Calculated properties

Task: estimate the AM05 result for I_S (site 2 of 3) in Pb6S5Se (P-3m1) (1 out of 15).
Answer: calculated maximum gap around the Fermi energy 0.440 eV and calculated energy separation between the highest filled and lowest empty states 0.000 eV

Task: estimate the DD-RSH-CAM result for Al3PSb2 (Pm).
Answer: calculated maximum gap around the Fermi energy 1.291 eV and calculated energy separation between the highest filled and lowest empty states 1.291 eV

Task: estimate the DFT-HSE06 result for Li_Be in strontium tetrafluoroberyllate (P21/c) (1 out of 8).
Answer: calculated maximum gap around the Fermi energy 6.248 eV, calculated energy separation between the highest filled and lowest empty states 2.916 eV, net μ_spin per cell 1 μB and largest single-site spin moment (m_max) 0.545 μB

Task: estimate the r2SCAN+D3(BJ)-ATM result for neutral H_i in AgGeAsO5 (C2/c) (calculated in a cell of 32 atoms).
Answer: calculated maximum gap around the Fermi energy 0.954 eV and calculated energy separation between the highest filled and lowest empty states 0.000 eV

Experimentally, undoped BN (cubic (zincblende), F-43m) has a band gap of 6.0 eV (indirect).
Q: What does DFT-HSE06 give for Ga_B in c-boron nitride (1 out of 27)?
A: The calculated maximum gap around the Fermi energy is 5.636 eV and the calculated energy separation between the highest filled and lowest empty states is 5.636 eV.

Task: estimate the DFT-PBEsol result for MoNa3O3F3 (R3).
Answer: calculated maximum gap around the Fermi energy 4.007 eV and calculated energy separation between the highest filled and lowest empty states 4.007 eV

Task: estimate the HISS result for Zn2Hg2Se3Te (P-4m2).
Answer: calculated maximum gap around the Fermi energy 0.934 eV and calculated energy separation between the highest filled and lowest empty states 0.934 eV

Q: What does DD-r2SCANH give for MgZn2WO6 (R3)?
A: The calculated maximum gap around the Fermi energy is 4.912 eV and the calculated energy separation between the highest filled and lowest empty states is 4.912 eV.

Q: What does DFT-HSE06 give for neutral V_Sc (site 1 of 2) in InSc5Y2N8 (P4/mmm) (calculated in a cell of 32 atoms) (remark: doubtful: the moment doesn't fit the electron count, so bands are partly filled on this k-mesh)?
A: The calculated maximum gap around the Fermi energy is 0.802 eV, the calculated energy separation between the highest filled and lowest empty states is 0.000 eV, the net μ_spin per cell is 1.75 μB and the largest single-site spin moment (m_max) is 0.276 μB.

Experimentally, MgMoO4 (C2/m) has an optical gap of 4.97 eV (the energy at which the edge's Urbach tails converge, from 100 to 500 K, by optical absorption, on a single crystal).
Q: What does DFT-HSE06 give for Ti_Mo in wolframite-type magnesium molybdate (P2/c) (1 out of 4) (remark: doubtful)?
A: The calculated maximum gap around the Fermi energy is 2.108 eV.

Q: What does DFT-HSE06 give for K3NO3 (I4cm)?
A: The calculated maximum gap around the Fermi energy is 2.010 eV and the calculated energy separation between the highest filled and lowest empty states is 1.312 eV.

Q: What does mBEEF give for neutral V_Al (next to 4 P) in Al3Ga3P4As2 (P-4m2) (calculated in a cell of 24 atoms)?
A: The calculated maximum gap around the Fermi energy is 1.654 eV and the calculated energy separation between the highest filled and lowest empty states is 0.000 eV.

Task: estimate the PBE0 result for As_P in PtCs2P2 (C2/c) (1 out of 12).
Answer: calculated maximum gap around the Fermi energy 2.127 eV and calculated energy separation between the highest filled and lowest empty states 2.127 eV

Task: estimate the DFT-HSE06 result for Ta_V (4-fold site) in VSc2O5 (I-4) (1 out of 5) (remark: doubtful).
Answer: calculated maximum gap around the Fermi energy 1.850 eV

Task: estimate the DD-r2SCANH result for ZnMgSiO4 (Pmc21).
Answer: calculated maximum gap around the Fermi energy 7.093 eV and calculated energy separation between the highest filled and lowest empty states 7.093 eV

Task: estimate the DFT-HSE06 result for Ru_Fe in FeK2C4O4 (Fddd) (1 out of 4).
Answer: calculated maximum gap around the Fermi energy 4.042 eV and calculated energy separation between the highest filled and lowest empty states 4.042 eV

Q: What does DFT-r2SCAN give for neutral V_Zn (site 1 of 2) in Zn2Cd3BeTe6 (P1) (calculated in a cell of 24 atoms)?
A: The calculated maximum gap around the Fermi energy is 1.648 eV and the calculated energy separation between the highest filled and lowest empty states is 0.000 eV.

Task: estimate the HSE12 result for Ti_Ta in Ta2Ba3O8 (R-3m) (1 out of 4).
Answer: calculated maximum gap around the Fermi energy 5.042 eV, calculated energy separation between the highest filled and lowest empty states 0.536 eV, net μ_spin per cell 1 μB and largest single-site spin moment (m_max) 0.307 μB

Task: estimate the GFN1-xTB (tight binding) result for Ir_Mo in 2H-moly disulfide (1 out of 8) (remark: doubtful: it relaxed to a cell whose proportions differ from the given one's by over 8%).
Answer: calculated maximum gap around the Fermi energy 0.232 eV and calculated energy separation between the highest filled and lowest empty states 0.000 eV

Task: estimate the DFT-r2SCAN result for Nb_Si in thortveitite-type scandium pyrosilicate (1 out of 8).
Answer: calculated maximum gap around the Fermi energy 4.008 eV and calculated energy separation between the highest filled and lowest empty states 0.713 eV

Experiment gives undoped CuCrO2 (R-3m) a band gap of 3.2 eV.
Q: What does DD-PBE0 give for Cd_Cu in copper(I) chromite (Cmcm) (1 out of 8)?
A: The calculated maximum gap around the Fermi energy is 1.182 eV and the calculated energy separation between the highest filled and lowest empty states is 0.000 eV.

Experimentally, ZnTe (zincblende, F-43m) has a band gap of 2.3 eV.
Q: What does B1WC give for zinc telluride (P6422)?
A: The calculated maximum gap around the Fermi energy is 1.180 eV and the calculated energy separation between the highest filled and lowest empty states is 1.180 eV.

Task: estimate the r2SCAN+rVV10 result for AlIn3P2Sb2 (Fmm2).
Answer: calculated maximum gap around the Fermi energy 0.454 eV and calculated energy separation between the highest filled and lowest empty states 0.454 eV

Task: estimate the DFT-HSE06 result for a neutral H interstitial in Cd5HgSSe5 (R3) (24-atom cell) (remark: doubtful: the moment doesn't fit the electron count, so bands are partly filled on this k-mesh).
Answer: calculated maximum gap around the Fermi energy 0.865 eV, calculated energy separation between the highest filled and lowest empty states 0.000 eV, net μ_spin per cell 0.750 μB and largest single-site spin moment (m_max) 0.178 μB